First-principles data

Q: What does DFT (LDA) give for cubic FeHfSe (F-43m)?
A: The density of states at the Fermi level is 0.109 states/eV per atom.

Task: estimate the DFT-PBEsol result for Li2Ga (Cmcm) (+1.5% biaxial strain in the (010) plane, other dimensions held).
Answer: mean density of states in a window of roughly ±0.2 eV centred on EF 0.246 states/eV per atom, energy relative to the unstrained structure 1.694 meV/atom and average in-plane stress (tensile positive) 1.171 GPa

Task: estimate the DFT-PBEsol result for rhombohedral Al2NP (R3m) (+1.5% isotropic strain within the (0001) plane).
Answer: cell length a 3.497 Å, cell parameter along the c axis 17.30 Å, density ρ 2.690 g/cm³, mean nearest-neighbour (NN) spacing 2.036 Å, d_min(Al–first shell) 1.901 Å and maximum first-shell bond length around aluminum 2.081 Å

Experimentally, ZrO2 (monoclinic, P21/c) has a smallest direct gap of 5.3 eV (electron energy loss spectroscopy).
Q: What does DFT (r2SCAN) give for anatase-type zirconium(IV) oxide?
A: The calculated minimum direct band gap is 4.707 eV.

Task: estimate the DFT-PBE result for monoclinic ordered Sn0.25Ge0.75Te (Cm) (remark: doubtful: it includes the strain energy of another functional's geometry).
Answer: formation enthalpy -0.1 eV per atom

Q: What does DFT-PBEsol give for zinc-blende tin monocarbide?
A: The density ρ is 6.811 g/cm³, the mean nearest-neighbour (NN) spacing is 2.179 Å, the cell length a is 5.033 Å and the average nearest-neighbor distance at the 4-coordinate Sn site is 2.179 Å.

As measured, SrTiO3 (I4/mcm) has a band gap of 3.26 eV (perovskite, single crystal, 3 K, optical absorption).
Q: What does HSE06+D3(BJ)-ATM give for antiferrodistortive strontium titanium trioxide?
A: The calculated minimum direct band gap is 3.475 eV.

Task: estimate the MACE-MPA-0 (machine-learned potential) result for monoclinic SnGeSi (Cm) (+0.8% isotropic strain within the (001) plane).
Answer: volume 26 Å³ per atom